Within GGA-PBE, alpha-Ge is found to have an isotropic shear modulus μ (Hill approximation) of 43.73 GPa, a VRH-averaged elastic modulus E of 105.5 GPa, an elastic constant C11 of 103.8 GPa, an elastic constant C12 of 37.89 GPa, an elastic constant C44 of 52.86 GPa and a Poisson's ratio ν_H in the Hill approximation of 0.206. As measured, Ge (Fd-3m) has a shear modulus of 54.8 GPa, a Young's modulus of 131.6 GPa (isotropic aggregate from single-crystal elastic data), a C11 of 129 GPa (single crystal, 300 K), a C12 of 48.3 GPa (single crystal, 300 K), a C44 of 67 GPa (single crystal, 293 K, ultrasonic) and a Poisson's ratio of 0.278 (cubic).
Within WC, CoPdNi2Si8 (Cm) (at 1.5 gigapascals) is found to have a N(E) within ~0.4 eV of E_F of 0.214 states/eV per atom.
Within GGA-PBE, HfTa2C3 (P-3m1) (-3.6% equibiaxial strain in (0001), other strain components zero) is found to have a N(E) within ~0.2 eV of E_F of 0.272 states/eV per atom, an energy relative to the unstrained structure of 75.32 meV per atom and an average in-plane stress (tensile positive) of -30.20 GPa.
Within GGA-PBEsol, In2GaAlO6 (R3) (+3% uniaxial strain along [11-20]) is found to have a strain averaged over the two transverse directions of -0.881 %.
Within PW91, SrSc2ZrO6 (R32) is found to have a computed E_gap of 3.11 eV.
Within GGA-PBEsol, In2AlGaAs4 (Pm) (uniaxial strain ε = +0.5% along [100]) is found to have an energy relative to the unstrained structure of 0.177 meV per atom and a uniaxial stress (+ tensile, − compressive) of 0.441 GPa.
NbP (Pnma) (+3.6% (100) biaxial strain) was studied in GGA-PBEsol, where its lattice parameter a equals 5.788 angstrom, its cell length b equals 3.415 angstrom, its lattice parameter c equals 6.681 angstrom, its ρ equals 6.232 g/cc, its avg. NN distance r_NN equals 2.499 angstrom and its shortest Nb–neighbor distance in the first coordination shell equals 2.499 angstrom. Experiment gives unstrained NbP (tetragonal, I41md) a density of 6.5 g/cm³ (298 K).
Within GGA-PBEsol, ordered CdS0.2Se0.8 (R3m) is found to have a lowest optical phonon frequency at Γ (imaginary shown as negative) of 24.42 cm-1.
Within optB88-vdW, NaAuC2N2 (R-3) (at 7.5 gigapascals) (remark: doubtful) is found to have a hole effective mass m_h* harmonically averaged over directions of 0.103 mₑ.
Within r2SCAN+rVV10, GeSn2N4 (I-42d) (at 4 gigapascals) is found to have a computed E_gap of 1.51 eV.
Within r²SCAN, MoP (P63/mmc) (+3% (0001) biaxial strain) is found to have a computed E_gap of 0.00 eV. In experiments on unstrained MoP (P-6m2), the band gap is 0 eV (a metal, no gap).
cubic BP was studied in GGA-PBEsol, where its cell volume per atom equals 11.6 Å^3/atom. In the lab, BP (F-43m) shows a volume of 11.68 Å³/atom (diffraction).
Ag2CuSn (P21/m) was studied in GGA-PBEsol, where its heat of formation equals -0.01 eV/atom.
Within GGA-PBEsol, LaLuAl2O6 (P4/mmm) is found to have a computed E_gap of 3.12 eV.
CrNiSe2 (P-3m1) was studied in MACE-MPA-0 (machine-learned potential), where its cell volume per atom equals 16.9 Å^3/atom.
WC (P63mc) was studied in r²SCAN, where its cell volume per atom equals 12.7 Å^3/atom. Experiment gives WC (P-6m2) a volume of 10.38 Å³/atom (diffraction).
VCoSi (F-43m) was studied in vdW-DF2, where its hole effective mass m_h* harmonically averaged over directions equals 0.635 mₑ.
CsRbZrF6 (P3m1) was studied in PET-MAD-S 1.6 (machine-learned potential) (remark: without LO-TO splitting), where its highest phonon wavenumber at q = 0 (without LO–TO splitting) equals 560 cm-1.
Within PET-OMat-S (machine-learned potential), AuCu5Sn6 (P-3m1) is found to have a heat of formation of -0.06 eV/atom.
In4GaN2As3 (R3m) was studied in PET-OMat-S (machine-learned potential), where its elastic constant C11 equals 52.83 GPa, its elastic constant C12 equals 71.74 GPa, its elastic constant C13 equals 42.30 GPa, its elastic constant C33 equals 130.8 GPa and its elastic constant C44 equals 22.68 GPa.
Within LDA, GaTa (Cmmm) is found to have a cell volume per atom of 15.8 Å^3/atom.
Within GGA-PBEsol, BaSrFe4Se6 (Amm2) (FM ordering) is found to have a N(E) within ~0.4 eV of E_F of 0.800 states/eV per atom, a spin polarisation near the Fermi level of -7.03 % and a largest atomic spin magnetic moment of 2.429 μ_B.
Within SevenNet-l3i5 (machine-learned potential), Sr2LuNbO6 (P4/mmm) is found to have an isotropic shear modulus μ (Hill approximation) of 61.94 GPa, a VRH-averaged elastic modulus E of 162.3 GPa, an elastic constant C11 of 305.3 GPa, an elastic constant C12 of 72.21 GPa, an elastic constant C13 of 62.08 GPa and an elastic constant C33 of 283.6 GPa.
NbW (Pm-3m) was studied in GGA-PBE, where its N(E) within ~0.2 eV of E_F equals 0.621 states/eV per atom and its average v_F equals 7.772 10⁵ m/s.
ordered Ba0.5Ca0.5Al4 (Cmmm) was studied in GGA-PBE, where its N(E) within ~0.2 eV of E_F equals 0.261 states/eV per atom.
Co4Pd3Ni (Amm2) (-1% (001) biaxial strain) was studied in GGA-PBEsol, where its maximum first-shell Pd–neighbour separation r_max equals 2.779 angstrom and its out-of-plane strain ε_⊥ for the (001) orientation equals 0.912 %.
Within MACE-MPA-0 (machine-learned potential), Ta3W2Ru5 (P4/mmm) is found to have a heat of formation of -0.13 eV/atom.
RuNiAl2 (Cmmm) (uniaxial strain ε = +2% along [100]) was studied in GGA-PBEsol, where its maximum first-shell Ni–neighbour separation r_max equals 3.005 angstrom and its strain averaged over the two transverse directions equals -0.539 %.
BaMgS2 (R-3m) was studied in PET-OMAD-S+D3(BJ) (machine-learned potential), where its isotropic shear modulus μ (Hill approximation) equals 30.31 GPa, its VRH-averaged elastic modulus E equals 78.22 GPa, its elastic constant C11 equals 90.73 GPa, its elastic constant C12 equals 44.71 GPa, its elastic constant C13 equals 44.83 GPa and its elastic constant C33 equals 111.5 GPa.
FePdAs2Se2 (P21) (+4.5% shear strain between [100] and [010]) was studied in GLLB-SC, where its computed E_g^dir equals 0.717 eV.
ScInGa2O6 (Cm) was studied in SevenNet-0+D3(BJ) (machine-learned potential), where its heat of formation equals -2.22 eV/atom.
Mg2HgZnS4 (Cm) was studied in GGA-PBEsol, where its ρ equals 4.111 g/cc, its avg. NN distance r_NN equals 2.398 angstrom, its lattice parameter a equals 14.69 angstrom, its cell length b equals 3.987 angstrom, its lattice parameter c equals 6.876 angstrom and its β (conventional cell) equals 117.3 deg.